| Compound | Symmetry | expt. | Theory | Remark | ΔE_f [eV atom⁻¹] |
|---|---|---|---|---|---|
| ZrSn3S7Se | P3m1, No. 156 | - | SCAN | doubtful: it includes the strain energy of another functional's geometry | -0.77 |
| CrTiAs2 | P-3m1, No. 164 | - | r²SCAN+rVV10 | - | -0.75 |
| HfTi3C2N2 | I4/mmm, No. 139 | - | DFT (PBEsol) | - | -1.41 |
| SmBi2O4Br | P4/mmm, No. 123 | - | r2SCAN meta-GGA | - | -2.05 |
| In2SeBr2Cl2 | Fmmm | - | DFT-LDA | - | -0.64 |
| Mg2Be3S2Se3 | R3m, No. 160 | - | PET-OMAD-S (machine-learned potential) | - | -0.99 |
| Hf4CO | P2/m | - | r2SCAN meta-GGA | - | -1.33 |
| Cd7S3SeTe3 | R3m, No. 160 | - | r²SCAN+D4 | doubtful: it includes the strain energy of another functional's geometry | -0.66 |
| Pd4Ag4AlGa | Cmmm, No. 65 | - | vdW-DF-cx | doubtful: it includes the strain energy of another functional's geometry | -0.40 |
| GePb10C | P3m1, No. 156 | - | r2SCAN meta-GGA | - | 0.52 |
| HP3-silicon disulfide | - | SiS2 (Ibam): formation enthalpy = -250 kJ/mol (298 K, thermochemical tables) | RPA@r²SCAN | - | -0.86 |
| In2Al5Sb4As3 | R3m, No. 160 | - | MACE-MPA-0 (machine-learned potential) | - | -0.23 |
| CsAuSe3 | C2/c, No. 15 | - | r2SCAN meta-GGA | - | -0.58 |
| Ba2SeS2 | C2/m | - | rVV10 | doubtful: it includes the strain energy of another functional's geometry | -1.76 |
| GeSnO4 | P21/c | - | DFT (PBEsol) | - | -1.71 |
| Nb2S5 | C2/c, No. 15 | - | r2SCAN meta-GGA | - | -0.90 |